Benchmark for troilite (FeS) (P-62c)

Band gap. Calculations give 2.32 eV with HSE06, 0.86 eV with r2SCAN+rVV10 and 0.88 eV with r2SCAN. Measurements give 0.1 eV (p-type) and 0.04 eV (hexagonal troilite).

Bulk modulus. Calculations give 84.9 GPa with r2SCAN and 90 GPa with r2SCAN+rVV10. Measurements give 73 GPa (300 K, compression data) and 82 GPa (300 K, compression data).

Néel temperature. Calculations give 976 K with r2SCAN. Experiment gives 600 K (troilite, single crystal, Fe1-xS, x near 0) and 320 °C, or 593 K (troilite).

Density. Calculations give 4.84 g/cm³ with r2SCAN and 4.92 g/cm³ with r2SCAN+rVV10. Measurements give 4.7 g/cm³ (troilite), 4.74 g/cm³ (α, hexagonal, 298 K), 4.84 g/cm³ (given as specific gravity) and 4.83 g/cm³ (troilite, at STP).

Volume. Calculations give 14.84 Å³/atom with r2SCAN+rVV10 and 15.07 Å³/atom with r2SCAN. Experiment gives 15.08 Å³/atom (294 K, diffraction), 15.09 Å³/atom (diffraction) and 15.10 Å³/atom (diffraction).

Curie-Weiss temperature. Calculations give -49 K with r2SCAN. Experiment gives -917 K and -1160 K (troilite, single crystal, Fe1-xS, x near 0).

Formation energy. Calculations give -0.511 eV/atom with r2SCAN and -0.527 eV/atom with r2SCAN+rVV10. Experiment gives -100 kJ/mol, or -0.5182 eV/atom (formation enthalpy, α, 298 K), -23.9 kcal/mol, or -0.518 eV/atom (formation enthalpy, α, 298 K) and -100.96 kJ/mol, or -0.52319 eV/atom (formation enthalpy, troilite, 298.15 K).